How well do first-principles methods describe cubic Laves phase Mg2Pr?

### Lattice constant a
| source | value | notes |
|---|---|---|
| PBE | 8.733 Å | calculated |
| measured | 8.696 Å | Cu2Mg type |
| measured | 8.689 Å | Cu2Mg type |
| measured | 8.696 Å | - |
| measured | 8.688 Å | 4 K, neutron powder diffraction |

### Volume
| source | value | notes |
|---|---|---|
| r2SCAN | 27.46 Å³/atom | calculated |
| PBE | 27.61 Å³/atom | calculated |
| measured | 27.33 Å³/atom | diffraction |